| Formula | Symmetry | System | Functional | Remark | Result | observed |
|---|---|---|---|---|---|---|
| Nd3FeSn | Pm-3m | - | GGA-PBEsol | doubtful | ρ_calc 8.096 g/cc; mean NN distance 2.704 Å; lattice parameter a 4.994 Å; average distance from the Nd site to its 2 nearest neighbors 2.497 Å | - |
| tetragonal Ni-Co-Sn compound Ni5Co2Sn | I4/mmm, no. 139 | - | r²SCAN | - | formation energy from the elements 0.0 eV per atom | - |
| rhombohedral CaNiSi2 (calcium nickel silicide) | R-3m, no. 166 | - | PET-OMat-S (machine-learned potential) | without LO-TO splitting | highest phonon wavenumber at q = 0 (without LO–TO splitting) 327 cm^-1 | - |
| RuCo2Ni2Si10 | R3m | at 3 GPa | GGA-PBEsol | - | volume per atom 13 Å³/atom | - |
| cubic Nb-Ru-Co compound NbRuCo4 | F-43m, no. 216 | - | MACE-MPA-0 (machine-learned potential) | - | polycrystalline longitudinal sound velocity 6.107 km/s; polycrystalline transverse sound velocity 3.163 km/s; elastic-constant Debye temperature T_D 455.5 K | - |
| monoclinic La3Pt3InGaSn | Pm, no. 6 | biaxially strained by -1.5% in the (100) plane | r²SCAN | - | electronic DOS in a window of about ±0.2 eV centered on the Fermi energy 0.588 states/eV per atom; strain energy E_s 5.172 meV/atom; mean in-plane stress σ_∥ (positive = tensile) -2.464 GPa | - |
| monoclinic Mn-Ga-Al-In compound Mn2Ga2AlIn | Cm, no. 8 | - | GGA-PBEsol | - | ρ_calc 6.513 g/cc; mean NN distance 2.497 Å; lattice parameter a 10.73 Å; b lattice parameter 8.612 Å; lattice constant c 8.637 Å; β (conventional cell) 90.00 deg | - |
| cubic MoTlF6 (molybdenum thallium fluoride) | Fm-3m, no. 225 | - | MACE-MPA-0 (machine-learned potential) | - | volume per atom 29 Å³/atom | - |
| monoclinic HfZrSeO5 | Pm, no. 6 | uniaxially strained by -0.5% along [010] | rev-vdW-DF2 | - | electron band mass 0.54 m₀ | - |
| orthorhombic ordered In0.2Al0.8N | Imm2, no. 44 | - | LDA | - | electron band mass 0.32 m₀ | - |
| trigonal ScTi3Bi2P2 (scandium titanium bismuth phosphide) | P-3m1, no. 164 | P3m1-type order, 2% pairs of dissimilar atoms | rMS-RPBEl | doubtful: a label or description may not fit the structure that was computed | electronic DOS in a window of about ±0.4 eV centered on the Fermi energy 0.559 states/eV per atom | - |
| rhombohedral Ga | R-3m, no. 166 | biaxially strained by -0.75% in the (0001) plane | BEEF-vdW | - | volume per atom 23 Å³/atom | unstrained Ga (Cmcm): volume 18.63 Å³/atom (220 K, diffraction) |
| Ga7As4Sb3 | R3 | on the lattice of In7As4Sb3 | GGA-PBEsol | - | bulk modulus B_0 18 GPa | - |
| HfTa2VC3 | R3m | - | PET-OMat-S (machine-learned potential) | without LO-TO splitting | highest phonon wavenumber at q = 0 (without LO–TO splitting) 694 cm^-1 | - |
| hexagonal Ca-Au-Ni compound CaAu3Ni2 | P6/mmm, no. 191 | - | r2SCAN+rVV10 | - | net magnetization 0.1 μB per atom | - |
| hexagonal ZrNbGaC (zirconium niobium gallium carbide) | P-6m2, no. 187 | P-6m2-type order, 0% pairs of dissimilar atoms | PBEsol+DMFT | - | largest paramagnetic-state d-shell local moment at long times 0.095 Bohr magnetons; maximum equal-time d-shell moment 1.701 Bohr magnetons; quasiparticle mass renormalisation 1.046 | - |
| orthorhombic ReFe2Si3 (rhenium iron silicide) | Cmmm, no. 65 | - | HSE06 | - | net magnetization 0.8 μB per atom | - |
| KCuPS4 | I-4 | - | r²SCAN | - | largest local spin magnetic moment μ_spin 0.341 Bohr magnetons | - |
| La2Sc2HfZrPt4 | C222 | +2.25% shear strain between [100] and [001] | r²SCAN | - | mean NN distance 2.830 Å; minimum first-shell coordination distance d_min of Pt 2.661 Å; longest Pt bond length in the first coordination shell 2.722 Å | - |
| rhombohedral Cs2Rb2KCuSb2 | R-3m, no. 166 | biaxially strained by -2% in the (10-10) plane | r²SCAN | - | volume per atom 40 Å³/atom | - |
| trigonal ordered MgS0.125Se0.875 | P3m1, no. 156 | - | SCAN0 | - | calculated electronic band gap 4.7 eV | - |
| cubic La-Ga compound LaGa | Pm-3m, no. 221 | - | r2SCAN+SOC | - | volume per atom 27 Å³/atom | - |
| B2 W0.5Mo0.5 | Pm-3m, no. 221 | - | EAM (force field) | without LO-TO splitting | highest phonon wavenumber at q = 0 (without LO–TO splitting) 196 cm^-1 | - |
| triclinic C3I6 | P-1, no. 2 | - | HSE06+D3(BJ) | - | calculated smallest valence-to-conduction band gap at the same k-point 1.709 eV | - |
| triclinic C10H11NTe | P-1, no. 2 | 4 GPa | r2SCAN+D4+SOC | - | volume per atom 9 Å³/atom | C10H11NTe (P-1) at ambient pressure: volume 11.24 Å³/atom (294 K, diffraction) |
| zinc blende BeTe | - | sheared by +2.25% between the [110] and [001] axes | r2SCANh | - | calculated smallest valence-to-conduction band gap at the same k-point 4.343 eV; strain energy E_s 1.895 meV/atom; shear component of the stress tensor 1.194 GPa | unstrained BeTe (F-43m): smallest direct gap 4.1 eV (298 K) |
| orthorhombic In2Al3As3P2 | Imm2, no. 44 | - | PET-MAD-S 1.6 (machine-learned potential) | - | Voigt–Reuss–Hill shear modulus 36.66 GPa; E_Hill 93.05 GPa; ν_H 0.269; H_V (empirical estimate) 5.536 GPa; polycrystalline longitudinal sound velocity 5.297 km/s; polycrystalline transverse sound velocity 2.978 km/s | - |
| C18H10Cl2O2Se2 | P-1 | - | r2SCAN+D3(BJ)-ATM | - | formation energy from the elements -0.1 eV per atom | - |
| monoclinic CsCdInP2 (cesium cadmium indium phosphide) | C2/m, no. 12 | - | WC | - | orientationally averaged effective hole mass (harmonic average) 0.794 m₀ | - |
| rhombohedral CdSc2SnO6 (cadmium scandium tin oxide) | R3, no. 146 | - | LDA | - | orientationally averaged effective hole mass (harmonic average) 1.602 m₀ | - |
| rhombohedral Au-Sn compound Au5Sn | R32, no. 155 | (11-20) plane strained biaxially by -4.5%, remaining dimensions unchanged | r²SCAN | - | mean NN distance 2.824 Å; minimum first-shell coordination distance d_min of Sn 2.828 Å; longest Sn bond length in the first coordination shell 2.945 Å | - |
| tetragonal V-Cr-Ir compound V4CrIr5 | P4/mmm, no. 123 | - | MACE-MPA-0 (machine-learned potential) | - | volume per atom 14 Å³/atom | - |